{"formula": "Mn2HfTeO8", "sg": "Cmmm", "case": "spins alternating (001) planes", "xc": "PBEsol", "density [g/cm3]": 6.603, "⟨d_NN⟩ [Å]": 1.942}
{"formula": "chalcopyrite silver indium sulfide", "expt.": "volume 24.16 Å³/atom (diffraction)", "xc": "PET-OMat-S (machine-learned potential)", "atomic volume [Å³/atom]": 25.2}
{"formula": "Ta2CrTe6 (tantalum chromium telluride)", "sg": "C2/m, monoclinic", "xc": "rMS-RPBEl", "electronic density of states near the Fermi level (within about 0.2 eV) [states/eV per atom]": 0.584, "spin polarisation in the vicinity of the Fermi level [%]": 7.63, "maximum atom-resolved spin moment [Bohr magnetons]": 3.076}
{"formula": "Be8HfTa3 intermetallic", "sg": "Fmmm, orthorhombic", "xc": "PBEsol+SOC", "electronic density of states near the Fermi level (within about 0.4 eV) [states/eV per atom]": 0.375}